compound  space group  experimental value  method  result
K₂MgH₄  I4/mmm  -  hybrid DFT (HSE06)  calculated E_g^dir 4.91 eV; ρ_calc 1.61 g/cc; decomposition energy (negative if stable) -6 meV atom⁻¹
Hg₃S₂  C2/m  -  r2SCAN+rVV10  E_form -0.14 eV/atom
Y₂FeSnO₇  C2/m  -  r2SCAN+U  E_form -2.75 eV/atom
LiAlVN₃  Cc  -  DFT (r2SCAN)  ρ_calc 3.19 g/cc; decomposition energy (negative if stable) 45 meV atom⁻¹; cohesive energy 5.21 eV/atom
K2Tc2F11  I4/mmm  -  DFT (r2SCAN)  E_form -2.58 eV/atom
K₂Fe₅O₈  P-3  -  r2SCAN+U  maximum local magnetic moment 3.90 Bohr magnetons; μ_0M 0.17 T; magnitude of the spin polarization at the Fermi level 41 %; min(E_non-FM) − E_FM -217 meV per magnetic atom
NbSbO₄  Pna2₁  -  r2SCAN+rVV10  E_form -2.35 eV/atom
KPdF3  I4/mcm  -  r2SCAN linear response, Monte Carlo  linear-response Néel temperature T_N 722 K
K₃I₆Br  C2/m  -  r2SCAN+rVV10  E_form -1.03 eV/atom
Li₂BaPbF₆  Fm-3m  -  hybrid DFT (HSE06)  calculated band gap E_g 6.58 eV
Eu₂HfO₅  Imm2  -  DFT (r2SCAN)  average volume per atom 14.2 Å³/atom
HoCu₄Pb  F-43m  -  DFT (r2SCAN)  E_form -0.14 eV/atom
HfGe₂  Cmcm  -  DFT (r2SCAN)  ρ_calc 10.08 g/cc; decomposition energy (negative if stable) -20 meV atom⁻¹; cohesive energy 5.19 eV/atom; DOS(E_F) 0.27 per eV per atom
NaAuO₂  Pmmm  -  hybrid DFT (HSE06)  calculated band gap E_g 2.49 eV
La₃Ir₄Si₄  Immm  -  DFT-PBE  E_form -0.99 eV/atom
Fe₃Cr₂Si₃O₁₂  Ia-3d  volume = 9.93 Å³/atom (diffraction)  r2SCAN+U  average volume per atom 10.0 Å³/atom
Cs₂NaBi₃  P6₃/mmc  -  DFT-PBE  average volume per atom 41.9 Å³/atom
Cs₂PtAs₂  Cmcm  -  r2SCAN+rVV10  ρ_calc 6.12 g/cc; decomposition energy (negative if stable) -22 meV atom⁻¹; cohesive energy 3.41 eV/atom
Li₂SrSiO₄  I-42m  -  DFT (r2SCAN)  ε_elec from r2SCAN 2.87
PdAu₂Bi₃  Cmcm  -  DFT (r2SCAN)  ρ_calc 13.24 g/cc; decomposition energy (negative if stable) 26 meV atom⁻¹; cohesive energy 3.06 eV/atom; DOS(E_F) 0.41 per eV per atom
RbTlF₄  I4₁/amd  -  DFT-PBE  E_form -2.05 eV/atom
RbGaH₂  Pnma  -  hybrid DFT (HSE06)  calculated band gap E_g 2.10 eV
B1 PbTe  -  -  AFQMC on cohesion (against r2SCAN)  change in cohesive energy on going from DFT to auxiliary-field QMC 0.21 eV/atom
Cu(NO₃)₂  P2₁/c  -  DFT (r2SCAN)  ρ_calc 2.37 g/cc; decomposition energy (negative if stable) 29 meV atom⁻¹; cohesive energy 3.73 eV/atom
MnP-type IrSi  Pnma  -  DFT (r2SCAN)  bulk modulus K 227 GPa
BaAg₂TiSe₄  P2/c  -  hybrid DFT (HSE06)  calculated E_g^dir 2.12 eV
Mn₂TlAsTe  P4mm  -  a test of r2SCAN's magnetic order (no splitting calculated)  HSE06 mean altermagnetic band splitting 0.000 eV
Ca₂HfO₄  Pbam  -  r2SCAN+U  average volume per atom 13.1 Å³/atom
Sr₄NiTaO₈  Cmcm  -  r2SCAN+U  calculated band gap E_g 0.71 eV
Hf2ZnB2  P-6m2  -  DFT-PBE  average volume per atom 14.0 Å³/atom
Ba₂Mg(BO₃)₂  R-3m  -  r2SCAN+rVV10  calculated band gap E_g 5.60 eV
RaSrTh₂O₆  P2₁/m  -  DFT (r2SCAN)  ρ_calc 8.05 g/cc; decomposition energy (negative if stable) 59 meV atom⁻¹; cohesive energy 6.80 eV/atom